DFT results

B2 LuAg was studied in PBE (remark: without LO-TO splitting), where its highest zone-center phonon frequency equals 103 cm-1.

WTi2Se6 (C2/m) was studied in GFN1-xTB (tight binding) (remark: doubtful: it relaxed to a cell whose proportions differ from the given one's by over 8%; without LO-TO splitting), where its highest zone-center phonon frequency equals 288 cm-1.

Within SevenNet-0 (machine-learned potential), InGaSe3 (P6_3/mmc) (in the unit cell of InGaS3) (remark: without LO-TO splitting) is found to have a highest zone-center phonon frequency of 315 cm-1.

Within PBEsol, a 2D sheet of ordered Ge0.5Sn0.5SSe (remark: without LO-TO splitting) is found to have a highest zone-center phonon frequency of 346 cm-1.

Within MACE-MPA-0 (machine-learned potential), YSc2Ga2N5 (R3m) (remark: without LO-TO splitting) is found to have a highest zone-center phonon frequency of 581 cm-1.

Within MACE-MPA-0 (machine-learned potential), SnHgSTe (R3m) (remark: without LO-TO splitting) is found to have a highest zone-center phonon frequency of 178 cm-1.

Cs3ClBr2 (P-6m2) was studied in PBE (remark: without LO-TO splitting), where its highest zone-center phonon frequency equals 120 cm-1.

Within PBEsol, Y2O3 (P6/mmm) (started as P-62m) (remark: without LO-TO splitting) is found to have a highest zone-center phonon frequency of 645 cm-1. When Y2O3 (Ia-3) is measured, the highest zone-centre phonon is 592 cm⁻¹ (powder, Raman).

Within GFN1-xTB (tight binding), NbTiS4 (P-6m2) (remark: without LO-TO splitting) is found to have a highest zone-center phonon frequency of 343 cm-1.

hexagonal mercuric oxide was studied in PBE+D3(BJ) (remark: without LO-TO splitting), where its highest zone-center phonon frequency equals 552 cm-1.

W6PtAl (Pm-3) was studied in PET-OMAD-S (machine-learned potential) (remark: without LO-TO splitting), where its highest zone-center phonon frequency equals 336 cm-1.

Within PBEsol, O3-sodium cobalt oxide (remark: without LO-TO splitting) is found to have a highest zone-center phonon frequency of 577 cm-1. In experiments on NaCoO2 (R-3m), the highest zone-centre phonon is 586.4 cm⁻¹ (alpha, three-layer hexagonal cell, powder, 300 K, Raman).